DFT results

Compound & Space group & Case & Theory & Result & experimental value \\
\hline
Bi2Se3O10 & C2/c, monoclinic & phosphorus on the bismuth site, 1 of 4 replaced & HSE12 & calculated widest gap near the Fermi level 5.087 eV; calculated gap between filled and empty levels 5.087 eV & - \\
ZrSe2 & R-3m & - & N12-SX & calculated smallest direct gap 1.956 eV & ZrSe2 (P-3m1): smallest direct gap = 1.61 eV \\